First-principles data

| crystal | space group | system | functional | result | observed |
|---|---|---|---|---|---|
| Ag6ZnSn | Pmm2 | neutral Sn-on-Zn antisite, 32-atom cell, from the pure elements | DFT-PBEsol | formation energy -0.20 eV | - |
| K₂LiLaCl₆ | Fm-3m, No. 225 | - | DFT-PBE | volume 30.1 Å³/atom | - |
| W3MoS2O6 | Cm | - | DFT-r2SCAN | hole mass (harmonic mean over directions) 0.648 m_e | - |
| CdHgSSe | R3m | neutral Hg-on-Cd antisite, 28-atom cell, from the pure elements | PET-MAD-S 1.6 (machine-learned potential) | formation energy 1.07 eV | - |
| MgZnO₂(11-20) slab | P3m1, No. 156 | 4.9 Å film | MACE-MPA-0 (machine-learned potential) | surface energy 1.17 J/m2 | - |
| Cd₂HgS₂Te(11-20) slab | P3m1, No. 156 | 6.4 Å film | HSE03 | electron affinity 3.89 eV | - |
| Cd3ZnSe4 | Pmm2 | - | DFT-PBE | volume 28.1 Å³/atom | - |
| zinc-blende InSb | - | Cd at the In position (CdIn), 1 in 16 | DFT-r2SCAN | lattice constant a 6.546 Å; mean distance from the doped site to its 4 nearest neighbours 2.808 Å; change in volume per atom -0.554 % | - |
| Sb₂SSeTe | R3m, No. 160 | - | r2SCAN+D3(BJ) | electron effective mass 0.14 m_e | - |
| CdMgZn3O5 | Cm | - | SevenNet-0 (machine-learned potential) | bulk modulus 118 GPa | - |
| In5P3As2 | Cm | Ge substituting for As (site 2 of 2), 1 in 6 | revTPSS | theoretical gap between filled and empty levels 0.000 eV | - |
| W₂SSeTe₂ | P3m1, No. 156 | Bi at the Te position (BiTe) (site 2 of 2), 1 in 8 | r2SCAN+rVV10 | substitution energy 1.46 eV | - |
| orthorhombic PdGe(010) slab | - | 7.0 Å film | DFT-PBEsol | density of states within about 0.4 eV of the Fermi level 0.419 states/eV per atom | - |
| KAg₂PS₄ | I-42m, No. 121 | - | DFT-PBEsol | theoretical widest gap near the Fermi level 1.188 eV; theoretical gap between filled and empty levels 1.188 eV | optical gap 2.92 eV (at an unstated temperature, from a Tauc plot) |
| Hf₂TiMoC₄(010) slab | C2/m, No. 12 | 6.3 Å film | DFT-PBEsol | density of states within about 0.2 eV of the Fermi level 0.404 states/eV per atom | - |
| orthorhombic Cu2GeSe3 | Imm2 | (010) surface, 17.8 Å film | DFT-r2SCAN | work function 4.95 eV | - |